{"formula": "BN", "sg": "Fmm2", "case": "-1.2% biaxial strain in the (010) plane", "xc": "rev-vdW-DF2", "distance from nitrogen to the furthest atom in its first coordination sphere [Å]": 1.432, "strain perpendicular to the (010) plane [%]": -0.114}
{"formula": "TiSiC₂", "sg": "P3m1", "xc": "PBEsol", "remark": "without LO-TO splitting", "highest phonon wavenumber at q = 0 (without LO–TO splitting) [cm^-1]": 821}
{"formula": "Rb3PdCoO4", "sg": "Cmcm", "xc": "PBE+U", "average volume per atom [Å³/atom]": 19.4}
{"formula": "defect chalcopyrite cadmium thioaluminate", "case": "biaxial ε_∥ = +2.4%, (110) plane", "xc": "PBEsol+D3", "average electron effective mass [mₑ]": 0.26}
{"formula": "PtAu", "sg": "R3̄m", "xc": "EAM (force field)", "average volume per atom [Å³/atom]": 17.1}
{"formula": "AlB₅P₆", "sg": "Amm2", "xc": "PBE+D3(BJ)", "remark": "doubtful", "directional harmonic mean hole mass ⟨1/m_h*⟩⁻¹ [mₑ]": 0.541}
{"formula": "BiTiO₃", "sg": "Pm3̄m", "xc": "PBEsol+U", "density of states within about 0.2 eV of the Fermi energy [states/eV per atom]": 0.446}
{"formula": "Pt₂Pd₂GeSi₃", "sg": "Pm", "case": "biaxial ε_∥ = -4.5%, (001) plane", "xc": "PET-OMAD-S (machine-learned potential)", "average volume per atom [Å³/atom]": 14.5}
{"formula": "KSrCO3F", "sg": "P-6m2", "case": "+1.5% uniaxial strain along [0001]", "xc": "PBEsol", "average electron effective mass [mₑ]": 0.61}
{"formula": "OsCoNiSi₆", "sg": "P3m1", "xc": "vdW-DF", "remark": "doubtful: it includes the strain energy of another functional's geometry", "formation energy from the elements [eV per atom]": -0.10}
{"formula": "Rb₂TlBiCl₆", "sg": "Fm3̄m", "case": "at the lattice parameters of Cs₂TlBiCl₆", "xc": "HSE06@PBE", "calculated lowest direct band-gap energy E_dir [eV]": 2.434}
{"formula": "B2 iron rhodium", "sg": "Pm3̄m", "xc": "MS2", "density of states within about 0.2 eV of the Fermi energy [states/eV per atom]": 0.888, "mean Fermi speed [10⁵ m/s]": 3.116, "DOS spin polarization near E_F [%]": -80.64, "maximum local spin moment [Bohr magnetons]": 3.285, "measured": "ordered moment 3 μB (CsCl structure, for Fe, neutron scattering)"}
{"formula": "Cr2OTeBr2", "sg": "Pmm2", "xc": "rev-vdW-DF2", "average volume per atom [Å³/atom]": 23.9}
{"formula": "ordered Ge₀.₂₅Si₀.₇₅O₂", "sg": "Immm", "case": "at a pressure of 8 GPa", "xc": "PBEsol", "average volume per atom [Å³/atom]": 8.0}
{"formula": "tin monosulfide (SnS)", "case": "2D form", "xc": "PBE", "average electron effective mass [mₑ]": 0.19}
{"formula": "PtNiCu", "sg": "P3m1", "xc": "PBE", "average volume per atom [Å³/atom]": 13.1}
{"formula": "V₂PdNiSi₂", "sg": "R3m", "xc": "PET-OMat-S (machine-learned potential)", "remark": "without LO-TO splitting", "highest phonon wavenumber at q = 0 (without LO–TO splitting) [cm^-1]": 331}
{"formula": "NbW₂Mo₃", "sg": "Cmm2", "case": "biaxial ε_∥ = +3%, (010) plane", "xc": "revPBE", "density of states within about 0.2 eV of the Fermi energy [states/eV per atom]": 0.535}
{"formula": "alpha-bismuth telluride", "xc": "LDA", "remark": "doubtful: it includes the strain energy of another functional's geometry", "formation energy from the elements [eV per atom]": 0.01, "measured": "formation enthalpy -77.4 kJ/mol (298 K)"}
{"formula": "ordered Mo₀.₅W₀.₅Sb", "sg": "P3̄m1", "case": "at the lattice parameters of CrWSb₂", "xc": "PBE", "mean Fermi speed [10⁵ m/s]": 3.222, "DOS spin polarization near E_F [%]": -9.44, "maximum local spin moment [Bohr magnetons]": 0.837}
{"formula": "GdPd₂P₂", "sg": "I4/mmm", "xc": "r²SCAN", "remark": "without LO-TO splitting", "highest phonon wavenumber at q = 0 (without LO–TO splitting) [cm^-1]": 453}
{"formula": "zirconium tetrachloride (ZrCl₄)", "sg": "P2/c", "case": "biaxial ε_∥ = +0.75%, (010) plane", "xc": "PBE+D3(BJ)", "ε(0)": 6.1}
{"formula": "perovskite potassium magnesium fluoride", "sg": "Pm3̄m", "xc": "PBE", "average volume per atom [Å³/atom]": 13.6, "measured": "volume 12.70 Å³/atom (diffraction)"}
{"formula": "hexagonal FeSe", "sg": "P63/mmc", "xc": "PBE", "remark": "without LO-TO splitting", "highest phonon wavenumber at q = 0 (without LO–TO splitting) [cm^-1]": 201}
{"formula": "SnZn₄S₃Se₂", "sg": "R3m", "xc": "PBE", "calculated lowest direct band-gap energy E_dir [eV]": 1.045}
{"formula": "Sc₄MnPb", "sg": "F4̄3m", "xc": "PBE", "lattice constant a [Å]": 12.95}
{"formula": "Ru₃Pt", "sg": "Imm2", "case": "biaxial ε_∥ = +1.5%, (001) plane", "xc": "RPBE", "calculated energy band gap [eV]": 0.00}
{"formula": "Ti₃CN₂", "sg": "C2/c", "xc": "GFN1-xTB (tight binding)", "average volume per atom [Å³/atom]": 9.4}
{"formula": "InGa₂As₃", "sg": "P6₃mc", "xc": "HSE06", "calculated lowest direct band-gap energy E_dir [eV]": 0.397}
{"formula": "Sn2GeSi", "sg": "P-4m2", "case": "+1% biaxial strain in the (001) plane, other dimensions held", "xc": "GFN1-xTB (tight binding)", "E_strain [meV atom⁻¹]": 2.455, "average in-plane stress (σ_xx + σ_yy)/2 (tensile > 0) [GPa]": 1.378}
{"formula": "CoPtCu", "sg": "P3m1", "case": "+4.5% equibiaxial strain in (0001), other strain components zero", "xc": "PBEsol", "density of states within about 0.2 eV of the Fermi energy [states/eV per atom]": 1.156, "mean Fermi speed [10⁵ m/s]": 3.004, "DOS spin polarization near E_F [%]": -64.75, "maximum local spin moment [Bohr magnetons]": 1.881}
{"formula": "Cu2BiSb", "sg": "P-6m2", "case": "-3% biaxial strain in the (0001) plane", "xc": "PBE", "average volume per atom [Å³/atom]": 20.2}